GaF (Imma) by PET-OMAD-S+D3(BJ) (machine-learned potential) (remark: without LO-TO splitting) → highest zone-center phonon 353 cm-1
hafnium orthosilicate (HfSiO4) (P6_3mc) by DD-RSH-CAM → calculated band gap 9.44 eV [measured: HfSiO4 (amorphous): band gap = 6.0 eV]
ordered Mg0.5Hg0.5Te (I-42d) by PET-OMAD-S (machine-learned potential) → elastic constant C44 12.96 GPa, Poisson's ratio (Hill average) 0.397, longitudinal speed of sound in a polycrystal 2.859 km/s, transverse speed of sound in a polycrystal 1.182 km/s, elastic Debye temperature 123.0 K
CaS2O6 (R3) by PBEsol+D3(BJ) → electron effective mass 1.06 m_e
CdGeIn4O8 (R3m) by SevenNet-l3i5 (machine-learned potential) → bulk modulus 110 GPa
CoMn2Ge (F-43m), ε_biax = -1% in the (001) plane by hybrid DFT (HSE06) (remark: doubtful: the run may have ended in a false, metastable or unconverged electronic or spin state) → density of states within about 0.2 eV of the Fermi level 0.160 states/eV per atom, spin polarisation near the Fermi level 69.42 %, largest spin moment on one atom 3.981 μB, energy relative to the unstrained cell 0.719 meV/atom, mean in-plane stress, positive in tension -0.734 GPa
NbSi3C4 (R3m) by DFT-PBEsol → density of states within about 0.2 eV of the Fermi level 0.394 states/eV per atom
MgZnAl (P-62m) by hybrid DFT (HSE06) → bulk modulus 61 GPa
Cu2NiMo (P4mm) by DFT (LDA) → bulk modulus 235 GPa
ZnRuSrH6 (R3m) by OFR2 → volume 10.6 Å³/atom
Pd2Rb3KO4 (Cm) by r2SCAN+D3(BJ) → electron effective mass 2.32 m_e
rutile vanadium dioxide by SOGGA → volume 9.6 Å³/atom [measured: volume = 9.77 Å³/atom (diffraction)]
gallium orthoarsenate (GaAsO4) (I-4) by SCAN (remark: doubtful: it includes the strain energy of another functional's geometry) → formation energy -1.64 eV/atom [measured: GaAsO4 (P3121): formation enthalpy = -240.6 kcal/mol (298 K)]
InK3Br4 (I4/mmm) by DFT-PBEsol → elastic Debye temperature 155.3 K
HfCa2S4 (I4/mmm) by PET-OMat-S (machine-learned potential) → lowest optical phonon at the zone centre (negative if imaginary) -103.8 cm⁻¹
Zn4ScSr (Pmmm) by DFT (r2SCAN) → elastic Debye temperature 287.6 K
InPdPt (C2/m) by HISS → calculated band gap 0.00 eV
gallium(III) arsenide (GaAs) (P4_2/mnm) by hybrid DFT (HSE06) (remark: without LO-TO splitting) → highest zone-center phonon 285 cm-1 [measured: GaAs (F-43m): highest zone-centre phonon = 268.2 cm⁻¹ (far-infrared ellipsometry)]
Al2CuIr (Fm-3m) by DFT-PBEsol → elastic constant C44 110.2 GPa, Drude plasma energy (mean over directions) 7.220 eV, resistivity times mean free path, ρλ (mean over directions) 8.407 10⁻¹⁶ Ω m², Poisson's ratio (Hill average) 0.374
CsVN2 (Fd-3m) by DFT-PBEsol → highest zone-centre vibration of the computed cell 1034 cm⁻¹
AlSc5N6 (Cmmm) by PET-OMat-S (machine-learned potential) → lowest optical phonon at the zone centre (negative if imaginary) -91.25 cm⁻¹
PdYSi2 (R-3m) by DFT (r2SCAN) → resistivity times mean free path, ρλ (in the basal plane) 14.72 10⁻¹⁶ Ω m², resistivity times mean free path, ρλ (along c) 16.82 10⁻¹⁶ Ω m²
Ti3Zn2Ga (P4/mmm) by DFT-PBEsol → density of states within about 0.2 eV of the Fermi level 0.943 states/eV per atom, shear modulus (Hill average) 50.81 GPa, Young's modulus (Hill average) 134.2 GPa, elastic constant C11 148.3 GPa, elastic constant C12 114.6 GPa, elastic constant C13 108.5 GPa
MgTiRhIn (F-43m) by DFT (r2SCAN) → volume 16.6 Å³/atom
KHI2 (I4/mcm), ε_biax = +1.5% in the (001) plane by PET-OMat-S (machine-learned potential) → energy relative to the unstrained cell 1.315 meV/atom, mean in-plane stress, positive in tension 0.366 GPa
TaZrSi (I4/mmm) by SG4 → density of states within about 0.2 eV of the Fermi level 0.499 states/eV per atom, shear modulus (Hill average) 67.16 GPa, Young's modulus (Hill average) 177.5 GPa, elastic constant C11 213.3 GPa, elastic constant C12 191.2 GPa, elastic constant C13 84.83 GPa
NbTeS4 (C2/m) by DFT (LDA) (remark: doubtful: it includes the strain energy of another functional's geometry) → energy of mixing from TeS2 and NbS2 in the C2 structure 55.13 meV/atom
SnSrS3 (R-3c) by DFT-PBEsol → formation energy -1.04 eV/atom
ordered Hf0.5Zr1.5Hg (P4mm) by r2SCAN+SOC → formation energy -0.25 eV/atom
Sr2CaIn3Bi6 (C2/m), +4.5% shear strain between [001] and [010] by DFT (r2SCAN) → mean distance to the nearest neighbour 3.375 Å, shortest distance from Sr to its first shell of neighbours 3.498 Å, longest distance from Sr to its first shell of neighbours 3.667 Å
PbInSb (P6_3mc) by hybrid DFT (HSE06) (remark: without LO-TO splitting) → highest zone-center phonon 119 cm-1
GaTlF4 (P4/mmm) by DFT-PBEsol → hole mass (harmonic mean over directions) 1.246 m_e, elastic constant C11 187.6 GPa, elastic constant C12 20.43 GPa, elastic constant C13 24.14 GPa, elastic constant C33 90.01 GPa, elastic constant C44 -3.49 GPa